Calculated properties

formula  space group  case  functional  remark  result  observed
monoclinic Ag2NiCr2Se6  #12  neutral Ag antisite on the Cr site (Ag_Cr), simulation box of 33 atoms  DFT-HSE06  -  net spin magnetic moment per cell 2.291 μB; largest local magnetic moment (spin contribution) 3.107 μB  -
orthorhombic Zr4C3O  #65  F atom occupying an O lattice site (F_O), sublattice concentration 1/4  SevenNet-0 (machine-learned potential)  -  substitution energy 1.24 eV  -
CuGe3As4  Pmn21  -  DFT-PBEsol  -  bulk modulus K 66 GPa  -
orthorhombic CaLaIr  #62  Sr atom occupying a Ca lattice site (Sr_Ca), sublattice concentration 1/8  DFT-PBEsol  -  electronic density of states near the Fermi level (within about 0.4 eV) 0.629 states/eV per atom  -
CaYIr  -  thin film exposing the (110) face, ~7 Å thick, outermost Ca replaced by Mg  SCAN+rVV10  -  electronic density of states near the Fermi level (within about 0.2 eV) 0.417 states/eV per atom  -
hexagonal ReO3  #191  (10-10) surface, d_slab = 12.3 Å  DFT-HSE06  -  calculated band gap 0.00 eV  bulk ReO3 (Pm-3m): band gap 0 eV (a metal, no gap)
hexagonal GdPdAl  #189  (10-10) surface, d_slab = 12.4 Å  DFT-HSE06  -  net magnetic moment μ 2.48 μ_B/atom  -
tetragonal Ti3Nb2Ru5  #123  (101) surface, d_slab = 9.0 Å  DFT-HSE06  doubtful: it includes the strain energy of another functional's geometry  surface energy σ 2.97 J/m²  -
orthorhombic Y4Sc3InN8  #44  La atom occupying an Y lattice site (La_Y) (site 2 of 4), sublattice concentration 1/8  B3LYP  doubtful: the cells may differ in a second way, such as a distortion that only some of them made, so their differences needn't come from the stated change  calculated max. energy gap near EF 2.067 eV; calculated HOMO-LUMO gap 2.067 eV  -
tetragonal WPd12In3  #123  neutral In antisite on the Pd site (In_Pd) (site 1 of 5), 32-atom cell, chemical potentials of the pure elements  DFT-HSE06  doubtful: it includes the strain energy of another functional's geometry  E_f 0.79 eV  -
tetragonal YbCr2Si2  #139  (100) surface, d_slab = 7.4 Å  mBEEF  doubtful: it includes the strain energy of another functional's geometry  surface energy σ 1.20 J/m²  -
tetragonal FeRh3Al2  #123  (101) surface, d_slab = 11.2 Å  DFT-PBEsol  -  surface energy σ 2.68 J/m²  -
tetragonal BaLaO  #129  C atom occupying an O lattice site (C_O), sublattice concentration 1/8  r2SCAN+rVV10  -  electronic density of states near the Fermi level (within about 0.4 eV) 1.005 states/eV per atom  -
Ba2CuP2O8  -  thin film exposing the (001) face, ~13 Å thick, outermost O replaced by S  DFT-PBEsol  -  EA 6.25 eV  -
tetragonal Sc5Zn4Al  #123  -  DFT-PBEsol  -  lowest zone-center optical phonon frequency (negative if imaginary) 75.27 1/cm  -
monoclinic P2Se3  #12  -  rev-vdW-DF2  -  volume 22.2 Å³/atom  -